CrB-type CaSi / PW91 (remark: doubtful: it includes the strain energy of another functional's geometry) / formation energy per atom -0.56 eV per atom [measured: formation enthalpy -99.2 kJ/mol (give or take 0.023, at 298 K, from vapour pressures by Knudsen effusion)]
MgPbO2 (P4mm), sheet, 1 layer / MACE-MPA-0+D3(BJ) (machine-learned potential) / formation energy per atom -1.68 eV per atom
GeSiTi (P2/c) / PBE (remark: doubtful: it includes the strain energy of another functional's geometry) / formation energy per atom -0.43 eV per atom
Al12As8P3Sb (Cm) / r2SCAN (remark: doubtful: it includes the strain energy of another functional's geometry) / formation energy per atom -0.61 eV per atom
rutile O2V (P4_2/mnm) / LDA / formation energy per atom -2.77 eV per atom [measured: formation enthalpy -713 kJ/mol (tetragonal)]
As2Ga3N (Imm2) / PET-MAD-S 1.6 (machine-learned potential) / formation energy per atom -0.32 eV per atom
L12 MnPt3 (Pm-3m) / PBEsol / formation energy per atom -0.31 eV per atom
MoO3 (P4/nmm) / LDA (remark: doubtful: it includes the strain energy of another functional's geometry) / formation energy per atom -2.19 eV per atom [measured: MoO3 (orthorhombic, Pnma): formation enthalpy -745 kJ/mol (298 K)]